{"compound": "KZn2(BO3)Cl2", "space_group": "R32, #155", "method": "hybrid DFT (HSE06)", "calculated smallest direct band-gap energy Eg,dir [eV]": 5.97, "calculated E_gap with SO coupling [eV]": 5.59, "expt.": "optical gap 6.42 eV (UV absorption edge)"}